Formula & Space group & Method & E$_{f}$ [eV atom⁻¹] & lab value \\
\hline
Ti3TlN & Pm-3m & r²SCAN+rVV10 & -0.9 & - \\
Cu$_{2}$I$_{4}$SeZr & I4, No. 79 & r²SCAN+rVV10 & -0.6 & - \\
lithium hydride & P6$_{3}$/mmc, No. 194 & r2SCAN meta-GGA & -0.4 & LiH (rock-salt, Fm-3m): formation enthalpy -0.469 eV/atom (298 K) \\
ordered Hg$_{0.5}$Zn$_{0.5}$S & I$\bar{4}$2d, No. 122 & r²SCAN+rVV10 & -0.6 & - \\
CaCu$_{2}$NaSb$_{4}$ & P4mm, No. 99 & DFT (PBEsol) & -0.3 & - \\
Ca$_{3}$Cu$_{2}$P$_{4}$Zn$_{2}$ & P$\bar{3}$m1, No. 164 & r2SCAN meta-GGA & -0.9 & - \\
AlLiYZn & F$\bar{4}$3m, No. 216 & r2SCAN meta-GGA & -0.2 & - \\
Ga$_{4}$GeS$_{4}$ & I$\bar{4}$, No. 82 & r2SCAN meta-GGA & -0.7 & - \\
Ir3As13 & R-3 & r2SCAN meta-GGA & -0.3 & - \\
NaCl-type tin telluride & - & vdW-DF3-opt2 & -0.3 & formation enthalpy -60.7 kJ/mol (298 K) \\
Al$_{2}$C$_{4}$Ti$_{3}$ & R$\bar{3}$m, No. 166 & r2SCAN meta-GGA & -0.6 & - \\
ClGeSb & Pnnm, No. 58 & r²SCAN+D4 & -0.4 & - \\
CNNbO$_{3}$ & P2$_{1}$, No. 4 & rev-vdW-DF2 & -1.7 & - \\
PbSnS2 & P4/mmm & r²SCAN+rVV10 & -0.5 & - \\
CdLuPd$_{2}$ & P4/mmm, No. 123 & r2SCAN meta-GGA & -0.7 & - \\
LiOs2Be7Si2 & R3m & r2SCAN meta-GGA & -0.2 & - \\
H$_{4}$NiTa$_{5}$ & P$\bar{4}$m2, No. 115 & r2SCAN meta-GGA & -0.1 & - \\
Ag$_{4}$I$_{4}$PbS & P6$_{3}$mc, No. 186 & r2SCAN meta-GGA & -0.4 & - \\
LiCaN & Pnma & optB86b-vdW & -0.8 & formation enthalpy -217 kJ/mol (powder, high-temperature oxide melt drop solution calorimetry) \\
NaPdCd2 & Fm-3m & r2SCAN meta-GGA & -0.2 & - \\
BaK$_{2}$ & P6$_{3}$/mmc, No. 194 & r2SCAN meta-GGA & 0.1 & - \\
MoNiP & P$\bar{6}$2m, No. 189 & r2SCAN meta-GGA & -0.6 & - \\
AlFLi$_{2}$O$_{2}$ & P6$_{3}$/mmc, No. 194 & r2SCAN meta-GGA & -3.0 & - \\
BIrO$_{3}$Sn$_{3}$ & R3, No. 146 & r²SCAN+rVV10 & -1.4 & - \\